Compound, Space group, Case, Method, Remark, Result, experimental value
tetragonal SrRhSn, "P4/nmm, tetragonal", "(100)-oriented surface, thickness t = 13.4 Å", DFT-HSE06, -, vacuum work function 3.15 eV, -
trigonal NbS (niobium monosulfide), "P-3m1, trigonal", "Na_Nb center, 1/18 substitution", GFN1-xTB (tight binding), -, DOS near EF (about ±0.4 eV) 1.408 states/eV per atom, -
rhombohedral Tl3AsSe3 (thallium arsenic selenide), "R3m, rhombohedral", -, DFT-r2SCAN, -, lattice constant a 10.08 Å; lattice parameter c 7.191 Å, "a = 9.87, c = 7.094 Å (single crystal, single-crystal X-ray diffraction)"
tetragonal CaMg2Cu4, "I4/mcm, tetragonal", "(100)-oriented surface, thickness t = 7.7 Å", DFT-HSE06, doubtful: it includes the strain energy of another functional's geometry, surface energy γ 0.94 J m-2, -
tetragonal MgLaAgSi2, "I-4m2, tetragonal", "(100)-oriented surface, thickness t = 6.4 Å", DFT-r2SCAN, -, vacuum work function 3.89 eV, -
trigonal HfZr3S4Se4, "P3, trigonal", "Sb_S center (next to 1 Hf and 2 Zr), 1/12 substitution", HSE06+D3(BJ), doubtful: it includes the strain energy of another functional's geometry, ΔE_sub 3.52 eV, -
6H-zinc sulfide, -, -, MVS, -, calculated widest gap in the density of states around EF 3.385 eV; calculated electronic gap between occupied and empty levels 3.385 eV, band gap 3.84 eV (6H)
orthorhombic FeZn2, "Cmcm, orthorhombic", -, PBEsol+DMFT, -, max. long-lived d moment (PM state) 1.681 μB; largest instantaneous d-electron local moment 2.226 μB; ratio of the quasiparticle effective mass to the band mass 3.882, -
Ta2Nb5, I4/mmm, "(110) surface, 6.9 Å film", N12, -, vacuum work function 4.41 eV, -
monoclinic Sc2FeC2, "C2/m, monoclinic", "(001)-oriented surface, thickness t = 10.8 Å", DFT-PBEsol, -, surface energy γ 2.29 J m-2, -
Zr6Fe7, R-3m, -, EAM (force field), -, lowest optical-branch frequency at the BZ center (negative for an imaginary mode) 94.70 cm⁻¹, -
rock-salt niobium carbide, -, "N_C center, 1/27 substitution", DFT-HSE06, doubtful, ΔE_sub -1.05 eV, -
Ta2IrAl3, P63/mmc, "(10-10) surface, 4.4 Å film", DFT-HSE06, -, vacuum work function 3.91 eV, -
trigonal CrFe3Sb4, "P-3m1, trigonal", "In_Sb center (next to 3 Cr and 3 Fe), 1/16 substitution", DFT-PBEsol, -, DOS near EF (about ±0.4 eV) 0.992 states/eV per atom; spin polarization near the Fermi level -22.52 %; net spin magnetic moment per cell 21.92 μB; maximum local spin moment 2.604 μB, -
orthorhombic Ca5Cu2Cd, "Fmmm, orthorhombic", -, DFT-HSE06, -, DOS near EF (about ±0.4 eV) 0.560 states/eV per atom, -
Sc6Au5Ga, Cmmm, "(010) surface, 7.1 Å film", r2SCAN+SOC, doubtful: it includes the strain energy of another functional's geometry, surface energy γ 1.22 J m-2, -
monoclinic NaLiMn3Te4, "Cm, monoclinic", -, rev-vdW-DF2, -, calculated E_gap 0.00 eV, -
orthorhombic Ni2CuAl, "Pmmm, orthorhombic", "(110)-oriented surface, thickness t = 4.1 Å", optPBE-vdW, -, surface energy γ 1.66 J m-2, -
galena (lead sulfide), "Fm-3m, cubic", "N_S center, 1/16 substitution", DFT-r2SCAN, doubtful, ΔE_sub 3.73 eV, -
hexagonal BaGaGe, "P63/mmc, hexagonal", "La_Ba center (site 2 of 2), 1/12 substitution", DFT-r2SCAN, -, lattice constant a 4.327 Å; lattice parameter c 20.36 Å; average distance from the dopant site to its 12 nearest neighbors 3.464 Å; atomic volume change ΔΩ/Ω0 -1.437 %, -
ZnPS3, -, "Cd substituting for Zn in a sheet, 1 in 6", DFT-HSE06, -, calculated widest gap in the density of states around EF 3.811 eV; calculated electronic gap between occupied and empty levels 3.811 eV, -
monoclinic ordered GaP0.8Sb0.2, "Cm, monoclinic", "Ga_i⁰ center, 30-site supercell, all Δμ = 0 relative to the elemental phases", DFT-PBEsol, -, formation enthalpy 2.85 eV, -
orthorhombic La2Pd4AgSb3, "C222, orthorhombic", -, optB88-vdW, -, DOS near EF (about ±0.4 eV) 0.445 states/eV per atom, -
tetragonal La2GeMoO8, "I-4, tetragonal", "V_La⁰ center (site 2 of 2), supercell size: 24 atoms", PBEsol+SOC, -, net spin magnetic moment per cell 2.99 μB; maximum local spin moment 0.519 μB; largest magnitude of the atomic orbital moment μL 0.001 μB, -
tetragonal Ra2ZrO4, "I4/mmm, tetragonal", "(100)-oriented surface, thickness t = 10.5 Å", DFT-PBEsol, -, surface energy γ 0.91 J m-2, -
hexagonal InSn, "P-6m2, hexagonal", -, DFT-r2SCAN, -, DOS near EF (about ±0.2 eV) 0.471 states/eV per atom; Fermi-surface average of vF 13.08 10⁵ m/s, -
Pb2Sn2HgS5, Cm, -, DFT-PBEsol, -, cell volume per atom 24.5 Å3/atom, -
monoclinic HfTaTi2Se8, "Cm, monoclinic", "V_Se⁰ center (site 4 of 8), 36-site supercell, all Δμ = 0 relative to the elemental phases", rVV10, -, formation enthalpy 2.22 eV, -
hexagonal MoIr3, "P63/mmc, hexagonal", "Mn_Mo center, 1/6 substitution", DFT-PBEsol, -, ΔE_sub 0.74 eV, -
rhombohedral MgYAu4Zn2, "R-3m, rhombohedral", "Lu_Y center, 1/4 substitution", SCAN+rVV10, doubtful: it includes the strain energy of another functional's geometry, ΔE_sub 0.31 eV, -
orthorhombic Rb2AgNbS4, "Fddd, orthorhombic", "(100)-oriented surface, thickness t = 4.4 Å", r2SCAN+SOC, doubtful: it includes the strain energy of another functional's geometry, surface energy γ 1.02 J m-2, -
monoclinic Gd2Si2O7 (gadolinium pyrosilicate), "P21/c, monoclinic", -, DFT-HSE06, -, calculated E_gap 6.45 eV, -